DFT results

formula & symmetry & theory & cell volume per atom [A^3/atom] & experimental value \\
\hline
lithium peroxide & Pbca & DFT (r2SCAN) & 8.7 & Li2O2 (P63/mmc): volume 8.47 Å³/atom (diffraction) \\
Sr2CaHgB4O10 & P-1 & DFT (r2SCAN) & 13.1 & - \\
CNNb$_{2}$ & R$\bar{3}$m & DFT (r2SCAN) & 11.1 & - \\
B4 magnesium sulfide & - & DFT (r2SCAN) & 22.7 & MgS (Fm-3m): volume 17.61 Å³/atom (diffraction) \\
BeCN$_{2}$ & Amm2 & r2SCAN+rVV10 & 9.1 & - \\
Na$_{3}$Pd & Pnma & DFT (r2SCAN) & 25.7 & - \\
CaLuHf2N4 & R-3m & DFT (r2SCAN) & 12.6 & - \\
B3 magnesium oxide & - & DFT (r2SCAN) & 11.9 & MgO (Fm-3m): volume 9.31 Å³/atom (296 K, diffraction) \\
BiCs$_{4}$InTe$_{3}$Zn & Pma2 & hybrid DFT (HSE06) & 46.4 & - \\
Pa3Ge2 & P4/mbm & DFT (r2SCAN) & 22.8 & - \\
MgAl4Te7 & C2 & HSEsol & 31.3 & - \\
BaScInWO6 & F-43m & DFT (r2SCAN) & 13.5 & - \\